DFT results

CaLiN (Pnma, No. 62) by HSE -> cell volume per atom 14.1 Å^3/atom
Sn2Cd2As3P (101) surface (C2, No. 5) by r2SCAN+rVV10 -> semilocal ionization energy 5.06 eV, electron affinity at the semilocal level 4.74 eV
wurtz-stannite GaCd2AgS4 (110) surface by the study of adsorption in HSE06+D4 (starting from r2SCAN's structures) -> ΔE_ads(CO) at the HSE06-D4 level -0.40 eV
SnZn7Ca8O16 (10-1) surface (Cm, No. 8) by r²SCAN -> surface energy σ 0.84 J/m2
CdLi2Sb (331) surface (Fm-3m, No. 225) by r2SCAN+rVV10 (remark: perhaps lowered by a distortion) -> surface energy σ 0.60 J/m2
Pd2ThBaP2 (P63/mmc, No. 194) by r²SCAN -> cell volume per atom 22.3 Å^3/atom
AlAu11Ca (C2/m, No. 12) by r²SCAN -> ρ 15.22 g/cc, energy relative to competing phases 16 meV/atom, E_coh 3.58 eV per atom, DOS at E_F 0.27 per eV per atom
Mg2Na3SbS6 (C2/m, No. 12) by r²SCAN -> m_e* 1.08 mₑ
CoCaO3 (C2/m, No. 12) by r²SCAN -> site magnetic moment (max.) 0.79 Bohr magnetons, saturation magnetic polarisation J_s 0.22 T, energy gain of the FM state over the most stable alternative spin configuration 4 meV per magnetic atom
L12 La3In (Pm-3m) by r2SCAN+rVV10 -> cell volume per atom 32.0 Å^3/atom [measured: volume = 32.88 Å³/atom (diffraction)]
SnLa2CaO6 (11-20) surface (R-3, No. 148) by r²SCAN -> valence band maximum below the vacuum level 5.67 eV
Mo4W3Nb2 (10-13) surface (P-3m1, No. 164) by r²SCAN -> surface energy σ 3.10 J/m2
InHf6N3 (P21/m), (30-1) surface by GGA-PBEsol -> surface energy σ 1.59 J/m2
PtIn31Sb32 (P-43m) by r2SCAN+rVV10 -> shear elastic modulus 16 GPa, elastic modulus (E) 44 GPa
Ga2MgGeN4 (Pmn21, No. 31) by r²SCAN -> shear elastic modulus 102 GPa, elastic modulus (E) 257 GPa
SnAg2Li (P63/mmc, No. 194) by r²SCAN -> bulk modulus B 65 GPa
RhCr3N (110) surface (Pm-3m, No. 221) by r²SCAN -> surface energy σ 2.33 J/m2
Ga2Mn4Tc3 (01-1) surface (P-1, No. 2) by r²SCAN -> WF 3.69 eV
NaGaO2 (Pbca) by HSE -> calculated band-gap energy 4.60 eV
Sn8Cd3Be4TcP16 (I-4, No. 82) by HSE -> calculated band-gap energy 0.00 eV
ScZr2Si2 (P4/mbm), (001) surface by r2SCAN+rVV10 -> surface energy σ 2.29 J/m2
yttrium borate (Pnma, No. 62) by r2SCAN+rVV10 -> magnetization M 0.00 Bohr magnetons per atom
Bi6Y17SbO36 (P1, No. 1) by r2SCANh -> calculated energy gap including spin-orbit interaction 3.35 eV, ρ 6.17 g/cc
AlHg2CuTe4 (Pmn21, No. 31) by r2SCAN+rVV10 -> shear elastic modulus 18 GPa, elastic modulus (E) 49 GPa
Ag2NaSbS4 (P3221, No. 154) by a fit to the RPA's screening (on r2SCAN's bands) -> inverse screening radius 1.20 Å⁻¹
TaGaO3 (C2/m, No. 12) by HSE -> calculated band-gap energy 3.01 eV
Pd7Mn3 (510) surface (C2/m, No. 12) by RPBE -> DFT-RPBE adsorption energy E_ads of H -0.33 eV
Pt10Zr7 (Cmce, No. 64) by r²SCAN -> cell volume per atom 18.1 Å^3/atom
NdAsO4 (P21/c), Te on As's site by the study of a defect in HSE06 (with r2SCAN's lattice and size correction) (remark: 4f levels left out) -> HSE06 donor ionization energy 3.25 eV, HSE06 defect acceptor level above the VBM 3.17 eV, min(E_T − E_V, E_C − E_T) for the deepest defect level in HSE06 3.13 eV
Nb4NiGa (P4/mcc), (111) surface, no spin by r²SCAN -> WF 4.06 eV
Hf7BiBaO16 (P1, No. 1) by r²SCAN -> cell volume per atom 12.9 Å^3/atom
Hf6N5 (C2/m, No. 12) by r²SCAN -> ρ 13.66 g/cc, energy relative to competing phases 39 meV/atom, E_coh 7.39 eV per atom, DOS at E_F 0.33 per eV per atom